DFT results

TaMoN (P4/nmm), +2% uniaxial strain along [001]; rSCAN; average volume per atom 12 A^3/atom [experiment: unstrained TaMoN (P4/nmm): volume 12.34 Å³/atom (diffraction)]
BiSb3Te6 (C2/c); GGA-PBEsol; average volume per atom 31 A^3/atom
KClF6 (R-3m), +1.6% biaxial strain in the (11-20) plane; PET-MAD-S 1.6 (machine-learned potential); average volume per atom 15 A^3/atom
MnCoZn4 (Immm); MACE-MPA-0 (machine-learned potential); average volume per atom 13 A^3/atom